Simulation summary

crystal, symmetry, case, functional, remark, result, experimental value
tetragonal Ba3ZrSn2O9, P4/mmm, -, r2SCAN, -, electron band mass 0.28 mₑ, -
trigonal ZrTa2N3, P-3m1, -, r2SCAN, -, N(E) within ~0.2 eV of EF 0.351 states/eV per atom, -
orthorhombic SnPb3Se4, Cmmm, "+1.5% biaxial strain in the (001) plane, other dimensions held", PBE, -, average nearest-neighbor distance 3.097 Å; minimum distance from Se to its nearest neighbors 3.076 Å; first-shell Se bond distance (max.) 3.161 Å, -
monoclinic Dy3Ni2As2P2, C2/c, -, PBE, -, atomic volume 19 Å³/atom, -
cubic YCd3, Fm-3m, -, r2SCAN+rVV10, -, atomic volume 22 Å³/atom, volume = 25.45 Å³/atom (diffraction)
tetragonal Sr2MgMoO6, I4/m, -, PET-OMat-S (machine-learned potential), without LO-TO splitting, highest Γ-point phonon frequency 775 cm-1, -
trigonal ordered MgSn0.75Si0.25N2, P3m1, -, PET-OMat-S (machine-learned potential), without LO-TO splitting, highest Γ-point phonon frequency 903 cm-1, -
monoclinic ZrTi2PdSi4, Pm, -, PBEsol, -, lattice parameter a 5.061 Å; lattice parameter b 3.712 Å; lattice parameter c 6.492 Å; density ρ 5.528 g/cc; average nearest-neighbor distance 2.493 Å; lattice angle β of the conventional cell 92.29 °, -
AgCd, Pm-3m, -, r2SCAN+D3(BJ), -, N(E) within ~0.2 eV of EF 0.237 states/eV per atom; average Fermi velocity 16.16 10⁵ m/s, -
Hf3ZrO8, Pmm2, "+2.25% biaxial strain in the (100) plane, other dimensions held", PET-OMAD-S+D3(BJ) (machine-learned potential), -, ΔE vs. the undeformed cell 13.19 meV atom⁻¹; mean biaxial stress (tension positive) 8.293 GPa, -
monoclinic Sb2RuFeO6, C2/m, at 5 GPa, PBE, -, N(E) within ~0.2 eV of EF 0.618 states/eV per atom; spin polarization ratio near the Fermi energy -40.30 %, -
MgNa2SnSe4, C2/m, -, PBE, doubtful, electron band mass 0.44 mₑ, -